Calculated properties

| Formula | Symmetry | Functional | Result | experimental value |
|---|---|---|---|---|
| C34H28CaN2O8P2 | C2, No. 5 | r2SCAN+rVV10 | number of 2p electrons per carbon atom in filled states 2.8; occupied C 2p band center relative to the valence band maximum -4.66 eV; number of 3p electrons per phosphorus atom in filled states 1.1; occupied P 3p band center relative to the valence band maximum -5.79 eV; number of 2p electrons per oxygen atom in filled states 4.9; occupied O 2p band center relative to the valence band maximum -3.62 eV | - |
| SbBO3 | C2/c, No. 15 | r2SCAN+rVV10 | number of 5s electrons per antimony atom in filled states 1.6; occupied Sb 5s band center relative to the valence band maximum -5.85 eV; number of 5p electrons per antimony atom in filled states 1.5; occupied Sb 5p band center relative to the valence band maximum -3.74 eV; number of 2p electrons per boron atom in filled states 1.0; occupied B 2p band center relative to the valence band maximum -5.02 eV | - |
| TiNbB3 | Cmcm, No. 63 | r²SCAN | σ_abs/V for a small spherical nanoparticle in water at λ = 400–700 nm 13 μm²/μm³; σ_abs/V for a small spherical nanoparticle in water at λ = 700–1350 nm 4.8 μm²/μm³ | - |
| C14H8Cl2 | P-1, No. 2 | r2SCAN+rVV10 | volume per atom 10 Å³/atom | volume 11.11 Å³/atom (293 K, diffraction) |